According to MEAM (force field), w-aluminium nitride (+2% uniaxial strain along [11-20]) has a min. optical phonon freq. at Γ (imag. as negative) of 198.7 1/cm.
At the PBEsol level, CsSbP2 in Fd-3m, No. 227 shows an electronic density of states near the Fermi level (within about 0.2 eV) of 0.858 states/eV per atom.
At the LDA (VWN) level, Co3Pt2Ni3 in P-4m2, No. 115 (+1.6% biaxial strain in the (001) plane) shows an electronic density of states near the Fermi level (within about 0.2 eV) of 1.267 states/eV per atom, a spin polarization near the Fermi level of -58.33 % and a maximum site-projected spin moment of 1.716 Bohr magnetons.
According to optB88-vdW, AlInAu2Sb4 in P222, No. 16 (on the lattice of AlInGa2Sb4) has an electronic density of states near the Fermi level (within about 0.2 eV) of 0.584 states/eV per atom.
According to PBE, B1 tantalum(IV) carbide (-2.4% biaxial strain in the (001) plane) (remark: without LO-TO splitting) has a highest-frequency Γ mode without LO–TO splitting of 620 1/cm.
At the LDA level, Mg3ZnO4 in P4/mmm shows a cell volume per atom of 9.1 Å3/atom.
At the PET-MAD-S 1.6 (machine-learned potential) level, ditantalum pentoxide in Pmm2, No. 25 shows a cell volume per atom of 12.4 Å3/atom. Experimentally, Ta2O5 (Pmmm) has a volume of 12.73 Å³/atom (diffraction).
According to LDA, AlTiGeN in P-6m2, No. 187 (remark: doubtful: the k-mesh, or the interpolation on it, may be too coarse) has an electronic density of states near the Fermi level (within about 0.2 eV) of 0.353 states/eV per atom.
At the PBEsol level, defect chalcopyrite ZnGa2Se4 in I-4 (+2% biaxial strain in the (001) plane, other dimensions held) shows a directional harmonic mean hole mass ⟨1/m_h*⟩⁻¹ of 0.291 m₀, a strain energy per atom of 4.661 meV/atom and an avg. in-plane stress (+ = tension) of 1.679 GPa.
According to MACE-MPA-0 (machine-learned potential), Au3Fe in C2/m, No. 12 has a min. optical phonon freq. at Γ (imag. as negative) of 54.85 1/cm.
At the rigid-ion Morse (force field) level, spinel zinc orthosilicate shows a cell volume per atom of 9.4 Å3/atom. When Zn2SiO4 (R-3) is measured, the volume is 12.42 Å³/atom (diffraction).
According to PBE, CuIn2Al3O8 in Cm, No. 8 (-1.6% biaxial strain in the (001) plane) has a longest Al bond length in the first coordination shell of 2.025 Å and a strain along the (001) plane normal of 1.757 %.
At the CHGNet 0.3.0 (machine-learned potential) level, AlBN2 in P3m1, No. 156 (+1.2% uniaxial strain along [0001]) shows a min. optical phonon freq. at Γ (imag. as negative) of 147.0 1/cm.
According to MACE-MPA-0 (machine-learned potential), MnCuCd2 in P4/mmm, No. 123 (-2.4% biaxial strain in the (001) plane) has a strain energy per atom of 2.969 meV/atom and an avg. in-plane stress (+ = tension) of -1.086 GPa.
At the HSE06@PBE level, Ba2NF in P-3m1 shows a computed lowest direct bandgap of 2.706 eV.
According to PW91, SrHgPBr in Pmm2, No. 25 has a computed energy gap of 0.81 eV.
According to PBE+D3(BJ), Ba3Sr2Bi3 in P-4m2, No. 115 has an electronic density of states near the Fermi level (within about 0.2 eV) of 0.589 states/eV per atom.
According to LDA, B20 cobalt monogermanide in P213, No. 198 has a heat of formation of -0.23 eV per atom.
According to MACE-MPA-0+D3(BJ) (machine-learned potential), MgCd3Se4 in Amm2 has a cell volume per atom of 28.2 Å3/atom.
According to PET-OMat-S (machine-learned potential), InGaAl2Sb4 in Cm, No. 8 (remark: without LO-TO splitting) has a highest-frequency Γ mode without LO–TO splitting of 299 1/cm.
According to PBEsol, TaNbCN in P3m1, No. 156 (at 5 GPa) has a ΔV/V_0 of -1.430 %.
At the PBEsol level, LiRuIn2 in Fm-3m, No. 225 shows a cell volume per atom of 16.5 Å3/atom. When it is measured, the volume is 16.69 Å³/atom (diffraction).
According to LDA, SiSn in P63mc (-0.5% biaxial strain in the (0001) plane) (remark: without LO-TO splitting) has a highest-frequency Γ mode without LO–TO splitting of 353 1/cm.
According to PBE, titanium(IV) oxide in I4/m, No. 87 (remark: doubtful: it includes the strain energy of another functional's geometry) has a heat of formation of -3.01 eV per atom. Experiment gives TiO2 (phase not stated) a formation enthalpy of -938.7 kJ/mol (298 K).
At the PBEsol level, LiBiV4O12 in P-1 (at 10 GPa) shows a directional harmonic mean hole mass ⟨1/m_h*⟩⁻¹ of 0.774 m₀.
According to GFN1-xTB (tight binding), GeSi4C5 in Cm, No. 8 (+3% biaxial strain in the (100) plane) has an electronic density of states near the Fermi level (within about 0.2 eV) of 0.074 states/eV per atom, a strain energy per atom of 10.55 meV/atom and an avg. in-plane stress (+ = tension) of 3.304 GPa.
At the HSEsol level, Hf3S4Se2 in P-3m1, No. 164 (+1.5% shear strain between [0001] and [1-100]) shows a computed energy gap of 0.71 eV.
According to rev-vdW-DF2, InGaCl2Br2 in C2/m, No. 12 has a heat of formation of -1.00 eV per atom.
According to PBEsol, Cd2SeTe in P-4m2, No. 115 has a C33 of 56.29 GPa, a C44 of 20.22 GPa, a Poisson's ratio from the Hill-averaged bulk and shear moduli of 0.358, a polycrystalline P-wave velocity of 3.382 km/s, an isotropic aggregate V_S of 1.589 km/s and a Debye temperature from elastic constants of 169.3 K.
At the LDA level, Al2PAs in P3m1, No. 156 shows a computed lowest direct bandgap of 1.814 eV.
According to PBEsol, Ga4InN5 in R-3m, No. 166 has a cell volume per atom of 10.0 Å3/atom.
At the PBE level, C11b Cr2Al in I4/mmm (+1% uniaxial strain along [110]) shows a lattice constant a of 2.967 Å, a c lattice constant of 8.619 Å, a ρ of 5.734 g/cm³, a mean NN distance of 2.456 Å, a shortest bond length from Cr to its first coordination sphere of 2.372 Å and a longest Cr bond length in the first coordination shell of 2.393 Å. Experiment gives unstrained Cr2Al (I4/mmm) a density of 5.633 g/cm³ (X-ray). Experiment gives unstrained Cr2Al (MoSi2 type, I4/mmm) a = 3.001, c = 8.637 Å.